First-principles data

| Formula | Symmetry | Case | measured | Method | Volume per atom [A^3/atom] |
|---|---|---|---|---|---|
| fluorite-type PtIn$_{2}$ | - | +1% equibiaxial strain in (001) | unstrained PtIn2 (Fm-3m): volume 21.48 Å³/atom (diffraction) | DFT (r2SCAN) | 22 |
| hexagonal Ni2In | P63/mmc | at 6 GPa | Ni2In (P63/mmc) at ambient pressure: volume 13.56 Å³/atom (diffraction) | DFT (PBE) | 14 |
| Ga4NP2Sb | P-4m2 | - | - | PET-OMAD-S (machine-learned potential) | 19 |
| Ba$_{2}$ScNbO$_{6}$ | P4/mmm | +1% strain applied along the [110] axis | - | SevenNet-0 (machine-learned potential) | 15 |